Zn2Ag3Nb [P4/mmm, tetragonal] was studied in PET-OMat-S (machine-learned potential) (remark: without LO-TO splitting), where its highest phonon wavenumber at q = 0 (without LO–TO splitting) equals 181 cm⁻¹.
Ti2GeAs3 [P-4m2, tetragonal] was studied in PET-MAD-S 1.6 (machine-learned potential) (remark: without LO-TO splitting), where its highest phonon wavenumber at q = 0 (without LO–TO splitting) equals 269 cm⁻¹.
Ga2InScSe6 [Imm2, orthorhombic] was studied in MACE-MPA-0 (machine-learned potential) (remark: without LO-TO splitting), where its highest phonon wavenumber at q = 0 (without LO–TO splitting) equals 268 cm⁻¹.
ordered In0.5Ga0.5Bi [I-42d, tetragonal] was studied in PET-OMAD-S (machine-learned potential) (remark: without LO-TO splitting), where its highest phonon wavenumber at q = 0 (without LO–TO splitting) equals 170 cm⁻¹.
Within MACE-MPA-0 (machine-learned potential), CuNiRh6 [C2/m, monoclinic] (remark: without LO-TO splitting) is found to have a highest phonon wavenumber at q = 0 (without LO–TO splitting) of 208 cm⁻¹.
Within PBEsol, Sn5Co2Sc4 [C2/m, monoclinic] (remark: without LO-TO splitting) is found to have a highest phonon wavenumber at q = 0 (without LO–TO splitting) of 277 cm⁻¹.
Cr2Cu2Ca2TeS5 [Pm, monoclinic] was studied in PBEsol (remark: without LO-TO splitting), where its highest phonon wavenumber at q = 0 (without LO–TO splitting) equals 322 cm⁻¹.
Within MACE-MPA-0+D3(BJ) (machine-learned potential), In2Mg2S3Te2 [P-3m1, trigonal] (remark: without LO-TO splitting) is found to have a highest phonon wavenumber at q = 0 (without LO–TO splitting) of 388 cm⁻¹.
TaRuCo2 [P4/mmm] (+2.4% uniaxial strain along [100]) was studied in BEEF-vdW (remark: without LO-TO splitting), where its highest phonon wavenumber at q = 0 (without LO–TO splitting) equals 233 cm⁻¹.
Zn5SrTe6 [C2/m, monoclinic] was studied in PET-MAD-S 1.6 (machine-learned potential) (remark: without LO-TO splitting), where its highest phonon wavenumber at q = 0 (without LO–TO splitting) equals 186 cm⁻¹.
Within HSE06, Pt4Mo [R-3m, rhombohedral] (remark: without LO-TO splitting) is found to have a highest phonon wavenumber at q = 0 (without LO–TO splitting) of 251 cm⁻¹.
Within PET-OMat-S (machine-learned potential), In3Zn5La2 [P-4m2, tetragonal] (remark: without LO-TO splitting) is found to have a highest phonon wavenumber at q = 0 (without LO–TO splitting) of 199 cm⁻¹.
Within HSE06, NpS [Pm-3m] (remark: doubtful; without LO-TO splitting) is found to have a highest phonon wavenumber at q = 0 (without LO–TO splitting) of 186 cm⁻¹.
Within PET-OMat-S (machine-learned potential), Al6AsSb5 [Pmm2, orthorhombic] (remark: without LO-TO splitting) is found to have a highest phonon wavenumber at q = 0 (without LO–TO splitting) of 337 cm⁻¹.
Within PET-OMAD-S (machine-learned potential), MoScN2 [R-3m, rhombohedral] (remark: without LO-TO splitting) is found to have a highest phonon wavenumber at q = 0 (without LO–TO splitting) of 635 cm⁻¹.
AlRh2Pt3 [Cmmm, orthorhombic] was studied in PBEsol (remark: without LO-TO splitting), where its highest phonon wavenumber at q = 0 (without LO–TO splitting) equals 303 cm⁻¹.
RhCd3Cu4 [I4/mmm] was studied in PBEsol (remark: without LO-TO splitting), where its highest phonon wavenumber at q = 0 (without LO–TO splitting) equals 204 cm⁻¹.
Within SevenNet-l3i5 (machine-learned potential), Zn3BN3 [P4/mmm, tetragonal] (remark: without LO-TO splitting) is found to have a highest phonon wavenumber at q = 0 (without LO–TO splitting) of 1612 cm⁻¹.
Within PET-OMat-S (machine-learned potential), NaGeBiTe3 [P3m1] (remark: without LO-TO splitting) is found to have a highest phonon wavenumber at q = 0 (without LO–TO splitting) of 156 cm⁻¹.
In2WBr6 [Fm-3m] was studied in HSE06 (remark: without LO-TO splitting), where its highest phonon wavenumber at q = 0 (without LO–TO splitting) equals 313 cm⁻¹.
Fe3ZnS4 [P-43m, cubic] was studied in r²SCAN (remark: not the ground state; doubtful; without LO-TO splitting), where its highest phonon wavenumber at q = 0 (without LO–TO splitting) equals 362 cm⁻¹.
Within PBEsol, NbTa4CrB6 [P2/m, monoclinic] (remark: without LO-TO splitting) is found to have a highest phonon wavenumber at q = 0 (without LO–TO splitting) of 707 cm⁻¹.
willemite-type zinc germanate (ε = -3% along [0001], all other strain components zero) was studied in PET-OMAD-S+D3(BJ) (machine-learned potential) (remark: without LO-TO splitting), where its highest phonon wavenumber at q = 0 (without LO–TO splitting) equals 802 cm⁻¹. Experimentally, unstrained Zn2GeO4 (R-3) has a highest zone-centre phonon of 802 cm⁻¹ (micro-Raman).
Ir4NiCu5 [P3m1] was studied in MACE-MPA-0 (machine-learned potential) (remark: without LO-TO splitting), where its highest phonon wavenumber at q = 0 (without LO–TO splitting) equals 238 cm⁻¹.